According to PBE, a freestanding sheet of AlGaSSe (remark: doubtful) has an IP of 5.98 eV.

At the PBE+D3(BJ) level, a freestanding sheet of Se₂SnZn [R3m] (thickness of 3 layers) (remark: doubtful) shows an electron affinity χ of 3.99 eV.

According to PBEsol, AsGa₃P₂ [P3m1] has an a of 3.896 Å and a c of 9.544 Å.

According to r2SCAN+SOC, ordered Ta₀.₅Nb₀.₅C [P4/mmm] has a B_0 of 326 GPa.

At the r2SCAN+SOC level, CdCuTh₄ [I422] (remark: doubtful: it includes the strain energy of another functional's geometry) shows a ΔE_mix vs. I4/mcm Th₂Cu and I4/mcm Th₂Cd of 37.30 meV per atom.

According to r²SCAN, a neutral O vacancy (VO) in a sheet of thallium(I) oxide (Tl₂O) (36-atom supercell) has an IP of 3.81 eV.

According to PBE, rock-salt HfN [Fm-3m] has a DOS near E_F (about ±0.4 eV) of 0.315 states/eV per atom.

According to SevenNet-0 (machine-learned potential), LaSi2TaO8 [I-4m2] has a B_0 of 182 GPa.

According to PBE+D3(BJ), Mo₂SSe₇W₂ [P3m1] has a calculated largest gap near E_F of 0.560 eV and a calculated HOMO-LUMO energy gap ΔE_HL of 0.560 eV.

According to PBEsol, S substituting for C in TiTaCN [R3m] (1 in 7) has a substitution energy E_sub of 1.27 eV.

At the PBE level, the (110) surface of Ba2YNbO6 [Fm-3m] (12.0 Å film) shows an IP of 5.22 eV.

According to HSE06@PBE, paraguanajuatite (bismuth selenide) has a calculated bandgap energy of 0.75 eV. Measurements on it find a band gap of 0.27 eV (tetradymite, 298 K).

At the LDA level, the CoNiSi₂(110) surface [Pmm2] (8.6 Å slab) (remark: doubtful: it includes the strain energy of another functional's geometry) shows a specific surface energy of 1.64 J m-2.

According to rev-vdW-DF2, a freestanding sheet of alpha-germanium selenide [Pnma] (thickness of 2 layers) has an electron affinity χ of 3.73 eV. In the lab, GeSe (Pnma) shows an electron affinity of 4.27 eV (ionisation energy less the band gap).

At the PBE level, the (001) surface of simple cubic Ge [Pm-3m] (10.8 Å film) shows a DOS near E_F (about ±0.2 eV) of 0.495 states/eV per atom.

According to PET-OMat-S (machine-learned potential), a neutral S vacancy (VS) in manganese sulfide (MnS) [Fm3̄m] (S-rich limit, 32-atom supercell) has a formation energy E_f of 2.72 eV.

According to PBE+D3(BJ), a freestanding sheet of CuI₈Ni₃ [C2/m] (thickness of 2 layers) has a net spin moment of 0.44 Bohr magnetons per atom.

According to PBE+D3, a neutral Zn vacancy (VZn) (3-fold site) in BrPZn₂ [R3m] (28-atom supercell) (remark: doubtful) has a net spin magnetisation per cell of 0.110 μ_B and a largest local spin magnetic moment μ_spin of 0.023 μ_B.

According to MACE-MPA-0+D3(BJ) (machine-learned potential), Rb2KNaS6 [Cm] has an elastic Debye temperature θ_D of 200.6 K.

At the PBEsol level, Al₄CuRu [R3̄m] shows an a of 4.083 Å, a c of 20.30 Å, a ρ of 4.633 g/cm3, a mean distance to the closest neighbouring atom of 2.502 Å and a closest atom–atom distance of 2.498 Å.

At the PBE+D3(BJ) level, a neutral Cl vacancy (VCl) in zirconium trichloride (ZrCl₃) [P6₃/mcm] (24-atom supercell) (remark: doubtful) shows a DOS near E_F (about ±0.4 eV) of 0.418 states/eV per atom.

According to PET-MAD-S 1.6 (machine-learned potential), ordered Hf₀.₅Ti₀.₅S₂ [Pc] has a B_0 of 101 GPa.

At the WC level, a sheet of SnPtSe2S2 (remark: doubtful: it includes the strain energy of another functional's geometry) shows an enthalpy of mixing from the two-dimensional end members SnPtSe₄ and SnPtS₄ of the same structure type of -3.077 meV per atom.

According to PBEsol+D3(BJ), a freestanding sheet of SSeSi [P3m1] (thickness of 3 layers) (remark: doubtful) has an IP of 6.02 eV.